AlCo$_{2}$Zr$_{2}$ in Immm by PBEsol → atomic volume 16 A^3/atom
Pb$_{2}$AlNaO$_{6}$ in R3 by LDA → atomic volume 12 A^3/atom
Pb$_{3}$Ca$_{2}$As$_{3}$O$_{12}$Br in P6$_{3}$/m by HSE06 → atomic volume 16 A^3/atom
Al$_{2}$Nb$_{3}$TaMo$_{2}$C$_{6}$ in Pm by r2SCAN → atomic volume 12 A^3/atom
CuNi2Ag3Al2 in Pmm2 by PBEsol → atomic volume 14 A^3/atom
PbCs$_{2}$SbH in P2$_{1}$/m by PET-MAD-S 1.6 (machine-learned potential) → atomic volume 40 A^3/atom
Fe2RuB3 in R32 by r2SCAN → atomic volume 9 A^3/atom
Ga$_{2}$Zn$_{3}$La$_{2}$ in C2/m by SevenNet-0 (machine-learned potential) → atomic volume 22 A^3/atom
Li$_{3}$SbO$_{4}$ in P2/c by HSE06 → atomic volume 9 A^3/atom; vs experiment: volume 9.49 Å³/atom (293 K, diffraction)
SrLaGa2 in P21/m by PBEsol → atomic volume 28 A^3/atom
In$_{2}$Ag$_{7}$Ba$_{3}$ in R$\bar{3}$m by r2SCAN → atomic volume 26 A^3/atom
BeTe in F$\bar{4}$3m by HSE06 → atomic volume 22 A^3/atom
SnCdAg$_{2}$Te$_{4}$ in Fmm2 by PBEsol → atomic volume 33 A^3/atom
Lu$_{2}$Si$_{2}$O$_{7}$ in P2$_{1}$/c by PBEsol → atomic volume 12 A^3/atom; vs experiment: Lu2Si2O7 (C2/m): volume 12.51 Å³/atom (293 K, diffraction)
IrCr in Cmmm by r2SCAN → atomic volume 13 A^3/atom
SrSbVO$_{5}$ in P$\bar{1}$ by r2SCAN → atomic volume 16 A^3/atom